Computed values

Compound	Space group	System	experiment	Functional	Remark	Result
InAuPdSn	#156	-	-	GGA-PBEsol	-	electronic density of states near the Fermi level (within about 0.2 eV) 0.503 states/eV per atom; avg. Fermi velocity vF 7.984 10⁵ m/s; direction-averaged ωp 7.112 eV; ħω_p,ab 7.737 eV; c-axis Drude plasma frequency 5.660 eV; direction-averaged ρλ 9.445 10⁻¹⁶ Ω m²
Pt	Fm-3m	-	plasma energy 5.15 eV (Drude fit by eye to infrared optical constants)	PW91	-	electronic density of states near the Fermi level (within about 0.2 eV) 1.882 states/eV per atom; avg. Fermi velocity vF 4.097 10⁵ m/s; direction-averaged ωp 8.473 eV; direction-averaged ρλ 3.600 10⁻¹⁶ Ω m²
Li	#229	2 GPa	Li (Im-3m) at ambient pressure: plasma energy 6.4 eV (by fitting optical data)	GGA-PBEsol	-	electronic density of states near the Fermi level (within about 0.2 eV) 0.468 states/eV per atom; avg. Fermi velocity vF 8.268 10⁵ m/s; direction-averaged ωp 6.985 eV; direction-averaged ρλ 8.691 10⁻¹⁶ Ω m²
rutile-type RuO2	-	-	plasma energy 5.22 eV (Drude term of Drude-Lorentz fit, bulk), plasma energy 3.16 eV (in the basal plane, for light polarised along a, at 10 K and at room temperature, from optical reflectivity, on a single crystal)	r²SCAN	-	electronic density of states near the Fermi level (within about 0.2 eV) 0.485 states/eV per atom; direction-averaged ωp 3.471 eV; ħω_p,ab 3.517 eV; c-axis Drude plasma frequency 3.377 eV; direction-averaged ρλ 13.57 10⁻¹⁶ Ω m²; (ρλ)_ab 13.31 10⁻¹⁶ Ω m²
perovskite Ti3AlC	-	-	-	r2SCAN+rVV10	-	electronic density of states near the Fermi level (within about 0.2 eV) 0.555 states/eV per atom
AuBaAs	#187	-	-	GGA-PBEsol	-	electronic density of states near the Fermi level (within about 0.2 eV) 0.234 states/eV per atom; avg. Fermi velocity vF 2.644 10⁵ m/s; G_VRH 32.31 GPa; Hill Young's modulus EH 82.13 GPa; C11 127.5 GPa; C12 54.80 GPa
ordered Ta0.5Nb0.5Ag	#123	-	-	GGA-PBE	doubtful	electronic density of states near the Fermi level (within about 0.2 eV) 0.957 states/eV per atom
NiAs-type IrSn	#194	(0001) plane strained biaxially by -1.6%	-	GGA-PBE	-	electronic density of states near the Fermi level (within about 0.2 eV) 0.381 states/eV per atom; avg. Fermi velocity vF 8.173 10⁵ m/s; strain energy 7.702 meV/atom; mean biaxial stress (tension positive) -3.897 GPa